First-principles data

- Sn₂Cu₃Au₃ (Amm2), under +3.38% shear between [001] and [100]: r2SCAN computed bandgap energy 0.00 eV
- GeBi₄Te₇ (P3̄m1), +3% biaxial strain in (0001), no Poisson relaxation: HSE06@PBE computed minimum direct band gap 0.644 eV; vs measured: unstrained GeBi4Te7 (P-3m1): band gap = 0.21 eV (electrical resistivity)
- Al₃ScO₆ (P3̄m1), at p = 12 GPa: HSE06 computed minimum direct band gap 6.342 eV
- Mg2CdZnO4 (P4/mmm), at 12 GPa: PBEsol (remark: without LO-TO splitting) ω_max(Γ) 629 cm^-1
- ScHO₂ (Cmc2₁), at p = 4 GPa: rev-vdW-DF2 (remark: doubtful) effective mass of electrons 1.68 m0
- 1T-HfSe₂ (P3̄m1): GW (G0W0@PBE) computed minimum direct band gap 2.127 eV; vs measured: smallest direct gap = 2.02 eV (1T, reflectivity)
- Ti₂HfGeO₈ (Imm2): PBE effective mass of electrons 0.89 m0
- TiZrCa₂O₆ (I4/m): BLYP computed minimum direct band gap 2.839 eV